Ca2CN2BrI in Cm
functional: PBEsol
mean atomic volume: 22 A^3/atom

ThNa₂Br₅Cl in Cm, #8
functional: r2SCAN+D3(BJ)-ATM
mean atomic volume: 33 A^3/atom

RhCd2Zn3 in P4/mmm
functional: HISS
mean atomic volume: 16 A^3/atom

CuScS₂ in P-42₁m, #113
functional: PBEsol
mean atomic volume: 17 A^3/atom
measured: CuScS2 (P3m1): volume 18.40 Å³/atom (diffraction)

Ta5Pt in C2/m, +0.75% biaxial strain in the (100) plane
functional: EAM (force field)
mean atomic volume: 18 A^3/atom

Re₂PbO₆ in P-31m, #162
functional: HSE12s
mean atomic volume: 14 A^3/atom

Mo₂Ta₂CN₃ in Pm, #6
functional: MACE-MPA-0 (machine-learned potential)
mean atomic volume: 11 A^3/atom

9R-zinc(II) sulfide
functional: PET-MAD-S 1.6 (machine-learned potential)
mean atomic volume: 20 A^3/atom
measured: ZnS (P63mc): volume 19.81 Å³/atom (diffraction)

AgCo₄Nb in F-43m, #216
functional: rMS-RPBEl
remark: doubtful
mean atomic volume: 13 A^3/atom

AlGaNAs in P3m1, #156, P = 3 GPa
functional: PET-OMat-S (machine-learned potential)
mean atomic volume: 16 A^3/atom

Pt₅PdAg₂ in Amm2, #38
functional: PET-OMAD-S (machine-learned potential)
mean atomic volume: 15 A^3/atom

Al₃AsSb₂ in I-4m2, #119, (001)-plane biaxial strain: -2.4%
functional: PBEsol
mean atomic volume: 26 A^3/atom